DFT results

In3Al2P5 (space group Imm2)
functional: DFT-PBEsol
enthalpy of formation: -0.35 eV/atom

SnMgO2 (space group P4mm)
functional: DFT (LDA)
enthalpy of formation: -1.82 eV/atom

AlB2-type niobium diboride (space group P6/mmm)
functional: SCAN
remark: doubtful: it includes the strain energy of another functional's geometry
enthalpy of formation: -0.67 eV/atom
expt.: formation enthalpy = -180 kJ/mol (give or take 0.016, one of five measurements, from −0.60 to −0.85 eV, at 298 K)

Na6CO (space group P-6m2)
functional: SevenNet-l3i5 (machine-learned potential)
enthalpy of formation: 0.10 eV/atom

titanium dioxide (TiO2) (space group P3_221)
functional: DFT (LDA)
remark: doubtful: it includes the strain energy of another functional's geometry
enthalpy of formation: -3.21 eV/atom
expt.: TiO2 (P42/mnm): formation enthalpy = -943.9 kJ/mol, or -3.261 eV/atom (298 K, CODATA review of thermochemical data)

In4Ga3AlN8 (space group Pm)
functional: r2SCAN+D3(BJ)
remark: doubtful: it includes the strain energy of another functional's geometry
enthalpy of formation: -0.44 eV/atom

Y4In4AlGaN10 (space group Pm)
functional: DFT-PBEsol
enthalpy of formation: -0.73 eV/atom

Mg6S4SeTe (space group P3m1)
functional: DFT-PBEsol
enthalpy of formation: -1.26 eV/atom

ψ-Au3In2
functional: DFT-PBE
enthalpy of formation: -0.18 eV/atom

Ga3Al5N3As5 (space group Cm)
functional: PET-OMat-S (machine-learned potential)
enthalpy of formation: -0.37 eV/atom

tetragonal LiH2N
functional: MACE-MPA-0 (machine-learned potential)
enthalpy of formation: -0.60 eV/atom
expt.: formation enthalpy = -43.5 kcal/mol (298 K)

TiNbB4 (space group P6/mmm)
functional: DFT-r2SCAN
enthalpy of formation: -0.95 eV/atom

Al2B2N3As (space group R3m)
functional: PBE+D3(BJ)
enthalpy of formation: -0.61 eV/atom

GaAl2AsSb2 (space group Imm2)
functional: PET-OMat-S (machine-learned potential)
enthalpy of formation: -0.22 eV/atom

ScAl3C3 (space group P6_3/mmc)
functional: DFT-PBEsol
remark: doubtful: it includes the strain energy of another functional's geometry
enthalpy of formation: -0.37 eV/atom

AuCu7O4 (space group P2/m)
functional: DFT-PBE
enthalpy of formation: -0.31 eV/atom

In5P3As2 (space group R3m)
functional: PET-OMat-S (machine-learned potential)
enthalpy of formation: -0.23 eV/atom

NaAuCl2 (space group Amm2)
functional: DFT-PBE
remark: doubtful: it includes the strain energy of another functional's geometry
enthalpy of formation: -0.79 eV/atom

MnB3O6 (space group Ibam)
functional: PBE+U
enthalpy of formation: -2.45 eV/atom

ZrGe3O8 (space group Pmmm)
functional: SevenNet-0 (machine-learned potential)
enthalpy of formation: -2.00 eV/atom

PbAl2HfO6 (space group P4/mmm)
functional: SevenNet-0+D3(BJ) (machine-learned potential)
enthalpy of formation: -2.62 eV/atom

SnGe2 (space group Pnnm)
functional: PET-OMAD-S (machine-learned potential)
remark: doubtful: it relaxed to a cell whose proportions differ from the given one's by over 8%
enthalpy of formation: 0.25 eV/atom

Zr2TiVSi4 (space group Pmmm)
functional: PET-MAD-S 1.6 (machine-learned potential)
enthalpy of formation: -0.41 eV/atom

Ru2PtNiSi4 (space group Pm)
functional: DFT-PBEsol
remark: doubtful: it includes the strain energy of another functional's geometry
enthalpy of formation: -0.68 eV/atom

SrCaTi2O6 (space group Amm2)
functional: revPBE
enthalpy of formation: -3.10 eV/atom

Fe4Co3Ni (space group Im-3m)
functional: DFT-PBE
enthalpy of formation: -0.02 eV/atom

Li2Pd (space group R3m)
functional: PW91
enthalpy of formation: -0.31 eV/atom

Au2CuGe3 (space group P-3m1)
functional: DFT-PBEsol
remark: doubtful: it includes the strain energy of another functional's geometry
enthalpy of formation: 0.03 eV/atom

Sr5V3Mn2O15 (space group P-3m1)
functional: PBE+U
enthalpy of formation: -2.74 eV/atom

Ba2Sn3 (space group Immm)
functional: MACE-MPA-0 (machine-learned potential)
enthalpy of formation: -0.59 eV/atom

alpha′-Ag3In
functional: PET-MAD-S 1.6 (machine-learned potential)
enthalpy of formation: -0.03 eV/atom

TiNb2Se6 (space group R-3)
functional: PET-MAD-S 1.6 (machine-learned potential)
remark: doubtful: it includes the strain energy of another functional's geometry
enthalpy of formation: -1.06 eV/atom